According to r²SCAN, Li6BaPd [Imm2] has a net magnetic moment μ of 0.00 μ_B/atom.

According to a calculation of effective masses (r²SCAN on HSE06's structure, without spin-orbit coupling), ordered W0.5Mo0.5Te1.5Se0.5 [Pm] has a smallest principal effective mass of holes of 0.60 m_0, a density of states effective mass of holes mdh of 3.22 m_0, a minimum direct VB1–VB2 splitting near the VBM of 0.66 eV and a smallest separation ΔE_min to the next band for near-edge hole states of 0.44 eV.

At the r²SCAN level, AlMgLi5Si [R3m] shows a cell volume per atom of 16.4 Å3/atom.

According to r²SCAN, CuPdLiH2 [P3m1] has a net magnetic moment μ of 0.00 μ_B/atom.

According to r²SCAN, MoMg3N4 [I-42m] has an enthalpy of formation of -0.96 eV per atom.

At the HSE06 level, LuLiO2 [R-3m] shows a net magnetic moment μ of 0.00 μ_B/atom.

At the r²SCAN+rVV10 level, ZrCBr [C2/m] shows a density of 5.40 g/cm^3, a decomposition energy (negative if stable) of 130 meV/atom, a cohesive energy Ec of 6.15 eV per atom and a DOS(EF) of 0.22 per eV per atom.

According to PBE, Cu2RbSi [P-6m2] has a cell volume per atom of 24.2 Å3/atom.

According to an optimally tuned hybrid (PBE-based, with a spin-orbit correction), SnGeO3 [R-3] has a calculated difference between the minimum direct gap and the fundamental gap with the optimally tuned hybrid functional of 0.94 eV.

At the r²SCAN level, Cu4PdLi [Cmmm] shows a density of 8.42 g/cm^3, a decomposition energy (negative if stable) of 9 meV/atom, a cohesive energy Ec of 3.67 eV per atom and a DOS(EF) of 0.26 per eV per atom.

At the r²SCAN level, NaBr [P63/mmc] shows a cell volume per atom of 32.1 Å3/atom. In the lab, NaBr (Fm-3m) shows a volume of 26.65 Å³/atom (305 K, diffraction).

At the r²SCAN, on the structure from r²SCAN level, NaBiC2O6 [R-3] shows an electronic contribution to the dielectric constant (r2SCAN) of 3.32.